As measured, K2PdC2 (P-3m1) has an optical gap of 2.55 eV (at the absorption edge's inflection point, at an unstated temperature, by diffuse reflectance, on a powder). At the r2SCAN meta-GGA level, trigonal K<sub>2</sub>PdC<sub>2</sub> (P-3m1) (ε<sub>biax</sub> = -2.25% in the (10-10) plane, all other strains zero) shows a calculated energy band gap of 1.4 eV.
According to PET-MAD-S 1.6 (machine-learned potential), monoclinic HfNbMo<sub>2</sub> (P2/m) (remark: without LO-TO splitting) has a highest optical phonon frequency at Γ of 217 cm⁻¹.
At the GGA-PBEsol level, trigonal Hg<sub>3</sub>STe<sub>2</sub> (P3m1) (lattice fixed to that of Cd<sub>3</sub>STe<sub>2</sub>) shows an average nearest-neighbor distance of 2.662 angstrom and an average Hg-site bond length (4 nearest neighbors) of 2.714 angstrom.
According to PBE+D3(BJ), trigonal In<sub>2</sub>Ga<sub>2</sub>SSe<sub>3</sub> (P3m1) (+1% (0001) biaxial strain) has a mean atomic volume of 26 Å³ per atom.
As measured, Pd (Fm-3m) has a bulk modulus of 193.1 GPa (fcc, 298 K, derived from single-crystal elastic constants). According to GGA-PBEsol, Pd has a bulk elastic modulus of 206 GPa.
According to r2SCAN meta-GGA, hexagonal TiMoSe<sub>2</sub>S<sub>2</sub> (P-6m2) (remark: doubtful: it includes the strain energy of another functional's geometry) has an E<sub>form</sub> of -1.0 eV/atom.
At the r2SCAN meta-GGA level, ZrGe2SiSe8 (C2/m) shows a calculated energy band gap of 0.0 eV.
According to SevenNet-l3i5 (machine-learned potential), rhombohedral Al<sub>2</sub>CS (R-3m) (uniaxial strain ∥ [1-100]: +0.5%) has a mean atomic volume of 13 Å³ per atom.
In experiments on ScPt (Pm-3m), the Debye temperature is 227 K (CsCl type, calorimetric, extrapolated to 0 K). According to rev-vdW-DF2, B2 ScPt (Pm-3m) has a C<sub>44</sub> of 59.37 GPa, a VRH Poisson's ratio of 0.363, a polycrystalline longitudinal sound velocity of 4.275 km s⁻¹, a transverse wave speed c<sub>T</sub> in a polycrystalline solid of 1.984 km s⁻¹ and a θ<sub>D</sub> from the mean sound velocity of 255.6 K.
At the DFT-LDA level, hexagonal ordered Si<sub>0.5</sub>Ge<sub>0.25</sub>Sn<sub>0.25</sub> (P-6m2) (+1.2% (0001) biaxial strain) shows a calculated energy band gap of 0.0 eV.
According to PET-OMAD-S (machine-learned potential), tetragonal TeMoO<sub>6</sub> (P4/mmm) has a bulk elastic modulus of 161 GPa.
According to GGA-PBEsol, Cs2LiAsI6 (P4/mmm) (+1% biaxial strain in the (001) plane) has an electronic density of states near the Fermi level (within about 0.2 eV) of 0.368 states/eV per atom, a strain energy of 0.933 meV/atom and an average in-plane normal stress (+ tensile, − compressive) of 0.407 GPa.